In experiments on unstrained GaN (P63mc), the shear modulus is 123 GPa (isotropic average of measured elastic constants). In experiments on unstrained GaN (hexagonal, P63mc), the Young's modulus is 305 GPa (Voigt average of measured single-crystal stiffnesses). In experiments on unstrained GaN (wurtzite, P63mc), the C11 is 390 GPa, the C12 is 145 GPa and the C13 is 106 GPa. When gallium nitride (GaN) (-3% equibiaxial strain in (0001)) is calculated with PBEsol, the G_VRH is 107.9 GPa, the Young's modulus (Voigt–Reuss–Hill average) is 279.6 GPa, the stiffness matrix element C11 is 393.3 GPa, the stiffness matrix element C12 is 174.8 GPa and the stiffness matrix element C13 is 116.1 GPa.
We ran PET-OMAD-S (machine-learned potential) on Rb2PdC2 (P-3m1) and found that its G_VRH is 14.29 GPa, its Young's modulus (Voigt–Reuss–Hill average) is 37.63 GPa, its stiffness matrix element C11 is 34.98 GPa, its stiffness matrix element C12 is 17.74 GPa, its stiffness matrix element C13 is 10.49 GPa and its stiffness matrix element C33 is 240.4 GPa.
We ran PET-OMAD-S (machine-learned potential) on B2 RhIn and found that its G_VRH is 31.84 GPa, its Young's modulus (Voigt–Reuss–Hill average) is 89.49 GPa, its stiffness matrix element C11 is 165.1 GPa, its stiffness matrix element C12 is 153.6 GPa, its stiffness matrix element C44 is 80.61 GPa and its isotropic Poisson ratio (VRH) is 0.405.
We ran PET-OMAD-S (machine-learned potential) on HfTiC (R3m) and found that its G_VRH is 60.67 GPa, its Young's modulus (Voigt–Reuss–Hill average) is 157.1 GPa, its stiffness matrix element C11 is 269.3 GPa, its stiffness matrix element C12 is 74.48 GPa, its stiffness matrix element C13 is 62.65 GPa and its stiffness matrix element C33 is 219.0 GPa.